r2SCAN meta-GGA run on InBP2 in P3m1 (remark: without LO-TO splitting) finished: top optical phonon = 711 cm-1
DFT (PBE) run on TiBiFe2O6 in R3, at 3 GPa finished: volume = 11.6 Å³/atom
PBE+D3(BJ) run on WMoS3Se in P3m1, -2.25% biaxial strain in the (0001) plane, other dimensions held finished: calculated smallest direct gap = 1.419 eV
DFT (PBE) run on In2NAs in Pmn2_1 finished: lowest optical phonon at the zone centre (negative if imaginary) = 37.03 cm⁻¹
DFT-LDA run on TiMnO3 in R3c (remark: not the ground state) finished: net moment = 1.00 μB/atom
WC run on Cu3Au-type PaIr3, +2.4% biaxial strain in the (001) plane, other dimensions held finished: density of states within about 0.2 eV of the Fermi level = 0.521 states/eV per atom, mean Fermi velocity = 5.791 10⁵ m/s
PBE+D3(BJ) run on NbSn3S4Se4 in Pm finished: mean distance from the Sn site to its 6 nearest neighbours = 2.813 Å
PET-OMat-S+D3(BJ) (machine-learned potential) run on YAgSeTe in R3m (remark: without LO-TO splitting) finished: top optical phonon = 169 cm-1
DFT (PBEsol) run on ordered Sn0.5Ge0.5SSe, freestanding sheet, +2% uniaxial strain along a shortest lattice vector finished: electron affinity = 5.69 eV
DFT (PBEsol) run on Nb4AlC3 MAX phase, -0.75% uniaxial strain along [1-100] finished: lattice constant a = 3.104 Å, lattice constant c = 24.18 Å, density = 7.124 g/cm³, mean distance to the nearest neighbour = 2.261 Å, shortest distance from C to its first shell of neighbours = 2.141 Å, longest distance from C to its first shell of neighbours = 2.237 Å; vs measured: unstrained Nb4AlC3 (MAX phase, P63/mmc): a = 3.12, c = 24.12 Å; unstrained Nb4AlC3 (P63/mmc): density = 6.97 g/cm³ (ceramic)
MACE-MPA-0 (machine-learned potential) run on Zn2SiGeAs4 in Pc finished: energy of formation = -0.18 eV/atom
PET-OMat-S (machine-learned potential) run on KNaFeF4 in I4mm, at 12 GPa finished: volume = 12.7 Å³/atom
DFT-LDA run on ordered Ga0.5In1.5O3 in R3 finished: mean electron mass = 0.18 m_e
DFT (PBEsol) run on ordered Ta0.2Nb0.8N in C2/m finished: volume = 10.5 Å³/atom
revPBE run on KGeAsBr2 in P-6m2, at 1.5 GPa finished: volume = 32.9 Å³/atom
r²SCAN+D3(BJ) run on Si2O3H2 in R-3 finished: hole mass (harmonic mean over directions) = 5.647 m_e
DFT-LDA run on SnSb2Te4, sheet, +1.5% uniaxial strain in its plane, at right angles to a shortest lattice vector finished: calculated smallest direct gap = 0.746 eV
DFT (PBEsol) run on Li2NbBiSe6 in R-3, at 6 GPa finished: density of states within about 0.2 eV of the Fermi level = 0.467 states/eV per atom
DFT (PBEsol) run on VNbN2 in P-3m1 finished: density = 7.462 g/cm³, mean distance to the nearest neighbour = 2.108 Å, lattice constant a = 2.825 Å, lattice constant c = 5.532 Å, mean distance from the Nb site to its 6 nearest neighbours = 2.204 Å
CHGNet 0.3.0 (machine-learned potential) run on WP2 in Cmc2_1, +0.5% biaxial strain in the (100) plane finished: volume = 15.1 Å³/atom; vs measured: unstrained WP2 (Cmc21): volume = 14.64 Å³/atom (diffraction)
DFT-LDA run on AlAg in R-3m finished: density of states within about 0.2 eV of the Fermi level = 0.330 states/eV per atom
PET-OMat-S (machine-learned potential) run on Mg2Cu in Fddd, -2% uniaxial strain along [010] finished: volume = 17.8 Å³/atom; vs measured: unstrained Mg2Cu (Fddd): volume = 18.22 Å³/atom (diffraction)
DFT (PBE) run on ordered NbAs0.5P0.5 in Imm2, +0.75% uniaxial strain along [001] finished: volume = 17.1 Å³/atom
r²SCAN+rVV10 run on CdSe, freestanding sheet finished: ionization energy = 5.29 eV